We ran PBEsol on InAlN2 (space group P3m1) and found that its calculated smallest direct gap is 0.932 eV. Experimentally, Al0.5In0.5N (alloy, wurtzite, P63mc) has an optical gap of 2.56 eV (film, sputtered on sapphire, degenerate n-type 10^20-10^21 cm-3, Burstein-Moss shifted).
We ran TPSS on rhombohedral GeSi6 (space group R3m, #160) (+2% (0001) biaxial strain) and found that its calculated smallest direct gap is 0.973 eV.
We ran PBE0@PBE on rutile SnO2 and found that its calculated smallest direct gap is 3.476 eV. Experiment gives it a band gap of 3.6 eV (n-type).
When trigonal ordered Sn0.25Si0.75C (space group P3m1, #156) (+2% (0001) biaxial strain) is calculated with PBEsol, the calculated smallest direct gap is 2.492 eV.
We ran HSE06 on a sheet of WTe2 and found that its calculated smallest direct gap is 1.672 eV.
When SnSiO4 (space group C2) (+1% uniaxial strain along [001]) is calculated with HSE06@PBE, the calculated smallest direct gap is 4.835 eV.
When chalcopyrite LiInS2 is calculated with PBE, the calculated smallest direct gap is 2.167 eV. Experimentally, LiInS2 (orthorhombic wurtzite-type (beta-NaFeO2 type), Pna21) has a band gap of 3.57 eV (single crystal, 300 K, optical absorption edge).
When Ge2SnSiO8 (space group Pm) (+1% biaxial strain in the (001) plane, other dimensions held) is calculated with HSE06@PBE, the calculated smallest direct gap is 3.304 eV.